First-principles data

| Compound | Symmetry | System | Method | Remark | Result | experiment |
|---|---|---|---|---|---|---|
| tetragonal Al3 Co1 Cu2 | P4/mmm | - | LDA | - | density of states within about 0.2 eV of the Fermi level 0.431 states/eV per atom; largest spin moment on one atom 0.000 μB | - |
| orthorhombic Lu1 Ta1 Y1 Zr1 | Pmm2 | -0.75% biaxial strain in the (001) plane | r2SCAN | - | volume 24.5 Å³/atom | - |
| tetragonal O6 Sn1 Sr1 Ta2 | P4/mmm | - | MACE-MPA-0 (machine-learned potential) | doubtful: the cell is unstable against strain in DFT | shear modulus (Hill average) 66.91 GPa; Young's modulus (Hill average) 179.7 GPa; elastic constant C11 348.0 GPa; elastic constant C12 107.4 GPa; elastic constant C13 108.8 GPa; elastic constant C33 365.8 GPa | - |
| rhombohedral ordered AlAs0.5Sb0.5 | R3m | +1% uniaxial strain along [11-20] | PET-MAD-S 1.6 (machine-learned potential) | - | lowest optical phonon at the zone centre (negative if imaginary) 61.93 cm⁻¹ | - |
| tetragonal Bi1 In1 | P4/nmm | +1% biaxial strain in the (001) plane | PBE | doubtful: the k-mesh, or the interpolation on it, may be too coarse | mean Fermi velocity 6.186 10⁵ m/s | - |
| tetragonal Co1 Ni1 Ru1 Si6 | I4mm | - | PBEsol | doubtful: it includes the strain energy of another functional's geometry | energy of formation -0.46 eV/atom | - |
| monoclinic Al1 Na2 O4 V1 | C2/m | spins alternating (001) planes | HSE03 | - | largest spin moment on one atom 1.556 μB | - |
| trigonal C5 Ge3 Si4 Sn4 | P3m1 | -2.4% biaxial strain in the (0001) plane | rev-vdW-DF2 | - | density of states within about 0.4 eV of the Fermi level 0.173 states/eV per atom; mean in-plane stress, positive in tension -5.924 GPa | - |
| CuPt-ordered In2AsSb | R3m | - | PBE | - | energy relative to the P4mm structure -160.2 meV/atom | - |
| monoclinic ordered WHfS3.5Se0.5 | Pm | - | PBE | - | computed band gap 0.00 eV | - |
| orthorhombic Ti2 W1 | Cmmm | on the lattice of Hf2W | PBE | - | density of states within about 0.2 eV of the Fermi level 1.970 states/eV per atom | - |
| rhombohedral ordered AlP0.5Sb0.5 | R3m | at 8 GPa | SevenNet-l3i5+D3(BJ) (machine-learned potential) | without LO-TO splitting | top optical phonon 467 cm-1 | - |
| cubic Tl | Im-3m | - | PET-OMat-S (machine-learned potential) | - | shear modulus (Hill average) 3.59 GPa; Young's modulus (Hill average) 10.29 GPa; elastic constant C11 32.67 GPa; elastic constant C12 23.07 GPa; elastic constant C44 2.95 GPa; Poisson's ratio (Hill average) 0.435 | C11 = 43 GPa (at 523 K, by inelastic neutron scattering), C12 = 39 GPa (at 523 K, by inelastic neutron scattering), C44 = 12 GPa (at 523 K, by inelastic neutron scattering); Tl (hcp, P63/mmc): Young's modulus = 8 GPa; Tl (hexagonal): Poisson's ratio = 0.45 (polycrystal, derived from measured elastic moduli); Tl (hexagonal, P63/mmc): shear modulus = 2.8 GPa |
| monoclinic ordered Sn0.5Si0.5O2 | P2_1 | - | rigid-ion Morse (force field) | doubtful: it relaxed to a cell whose proportions differ from the given one's by over 8%; without LO-TO splitting | top optical phonon 1019 cm-1 | - |
| double perovskite Ba2ScNbO6 | Fm-3m | - | PBEsol | - | static permittivity 51.4 | Ba2ScNbO6 (phase not stated): static permittivity = 35.7 (ceramic, microwave) |
| SiO2 | P6222 | +2% biaxial strain in the (0001) plane | BKS (force field) | - | volume 14.0 Å³/atom | unstrained SiO2 (P6222): volume = 13.23 Å³/atom (diffraction) |